KBiS2 [P-3m1]; DFT-HSE06; computed direct band gap: 2.458 eV; vs lab value: KBiS2 (alloy, Fm-3m): band gap 1.23 eV (diffuse reflectance)
Bi2In2Sb2Te9, Cd at the Bi position in a sheet, 1/4 substitution; DFT-r2SCAN (remark: doubtful: it includes the strain energy of another functional's geometry); substitutional energy: 0.22 eV